- K2NiF4-type Ca₂SiO₄, substitutional Bi impurity at the Ca site, substitution level 1/18: PBEsol calculated maximum bandgap in the neighbourhood of the Fermi energy 3.495 eV, calculated E_gap (HOMO-LUMO) 0.000 eV
- TaVO₅ [P4/n, tetragonal], substitutional W impurity at the Ta site, substitution level 1/4: HSE06 (remark: doubtful: the k-mesh, or the interpolation on it, may be too coarse) calculated maximum bandgap in the neighbourhood of the Fermi energy 2.616 eV, net magnetic moment of the simulation cell (spin only) 0.500 Bohr magnetons, largest local magnetic moment (spin contribution) 0.121 Bohr magnetons
- chalcopyrite CdGeAs2 [I-42d], Cr substituting for Ge, 1 in 8: HSE06 calculated maximum bandgap in the neighbourhood of the Fermi energy 0.497 eV, calculated E_gap (HOMO-LUMO) 0.497 eV, net magnetic moment of the simulation cell (spin only) 2 Bohr magnetons, largest local magnetic moment (spin contribution) 3.057 Bohr magnetons [measured: undoped CdGeAs2 (I-42d): band gap 0.53 eV]
- In₄N₂PAs [P-42m, tetragonal], neutral As vacancy, 32-atom host supercell: HSE06 calculated maximum bandgap in the neighbourhood of the Fermi energy 0.252 eV, calculated E_gap (HOMO-LUMO) 0.000 eV